HSE06@PBE run on tetragonal In5AlP6 [P-4m2, no. 115], uniaxially strained by -2.4% along [001] finished: computed smallest direct gap = 1.500 eV
DFT-PBEsol run on full-Heusler Co2MnGa finished: energy of formation = -0.25 eV/atom; vs measured: formation enthalpy = -120 kJ/mol (powder, 298 K, high-temperature direct synthesis calorimetry)
DFT-PBEsol run on monoclinic In2Ga3AlSb6 [Cm, no. 8] finished: energy of formation = -0.08 eV/atom
DFT-PBE run on hcp Cd finished: density of states within about 0.2 eV of the Fermi level = 0.271 states/eV per atom, mean Fermi velocity = 12.55 10⁵ m/s
DFT (r2SCAN) run on tetragonal RhCoAl2 [P4/mmm, no. 123] (remark: without LO-TO splitting) finished: top optical phonon = 433 cm-1
vdW-DF run on cubic Li2RhAl [F-43m, no. 216], uniaxially strained by +3.6% along [110], zero transverse strain (remark: doubtful) finished: energy relative to the unstrained cell = 7.438 meV/atom
DFT-PBEsol run on rhombohedral PtNiTe2 [R3m, no. 160], (0001) in-plane biaxial strain of -0.8% finished: density of states within about 0.2 eV of the Fermi level = 0.494 states/eV per atom, mean Fermi velocity = 7.083 10⁵ m/s, energy relative to the unstrained cell = 1.187 meV/atom, mean in-plane stress, positive in tension = -1.207 GPa
optB88-vdW run on hexagonal NbReS2Se2 [P-6m2, no. 187], (0001) in-plane biaxial strain of +1.5% finished: volume = 21.2 Å³/atom
DFT-PBEsol run on hexagonal Cs2ZrPCl [P-6m2, no. 187] finished: density of states within about 0.2 eV of the Fermi level = 1.134 states/eV per atom
revPBE run on PdCrO2 [C2/m], +1.5% uniaxial strain along [010] finished: density of states within about 0.4 eV of the Fermi level = 0.253 states/eV per atom, largest spin moment on one atom = 2.571 μB; vs measured: PdCrO2 (R-3m): ordered moment = 2.2 μB (for Cr, at 2 K, by neutron diffraction, on a single crystal)
SevenNet-l3i5 (machine-learned potential) run on hexagonal BP [P-6m2, no. 187] (remark: doubtful: it includes the strain energy of another functional's geometry) finished: energy relative to the P63/mmc structure = 45.87 meV/atom
DFT-PBEsol run on tetragonal Pb2CdSn3Te6 [P4/mmm, no. 123], uniaxially strained by -1% along [110] finished: lattice constant a = 4.428 Å, lattice constant c = 18.82 Å, density = 7.417 g/cm³, mean distance to the nearest neighbour = 3.073 Å, shortest distance from Sn to its first shell of neighbours = 3.072 Å, longest distance from Sn to its first shell of neighbours = 3.180 Å
DFT (LDA) run on Ag2CuSn [Pmm2], -2% biaxial strain in the (001) plane finished: energy relative to the unstrained cell = 6.683 meV/atom, mean in-plane stress, positive in tension = -3.005 GPa
DFT-PBE run on tetragonal SnGe [I-4m2, no. 119] finished: density of states at the Fermi level = 0.459 states/eV per atom, mean Fermi velocity = 12.12 10⁵ m/s
PET-OMat-S (machine-learned potential) run on Sn2GeTe6, sheet finished: mean in-plane Young's modulus of the sheet = 16.97 N/m
PBE+D3(BJ) run on trigonal Ga4TeSe2S [P3m1, no. 156] finished: mean electron mass = 0.12 m_e